Simulation summary

Calculations on Ca₂La₄Sn₂ON (space group I4/mmm, #139) with TPSS (remark: doubtful: it includes the strain energy of another functional's geometry) yield a formation energy of -1.31 eV atom⁻¹.
With DFT (PBEsol), we obtain for orthorhombic lanthanum scandium oxide (+2.4% [010] uniaxial strain, lateral dimensions fixed) a lowest zone-centre optic mode frequency (negative when imaginary) of 88.42 cm^-1, a one-third of the trace of the high-frequency dielectric tensor of 5.059 and a static refractive index n(0) averaged over directions of 2.249. As measured, LaScO3 (Pnma) has a refractive index of 2.11 (film, ellipsometry at 400 nm).